Computed values

compound; symmetry; system; functional; mean atomic volume [Å^3/atom]; experiment
AuInPd₂; #123; -; r²SCAN; 16.6; -
O₅Sb₂; #55; -; r²SCAN; 12.2; O5Sb2 (C2/c): volume = 11.37 Å³/atom (diffraction)
As₃In₅S₃; #25; (010) biaxial strain, ε = +3.6%; HSE; 30.4; -
MgCdSe2; R3m; -; optPBE-vdW; 28.5; -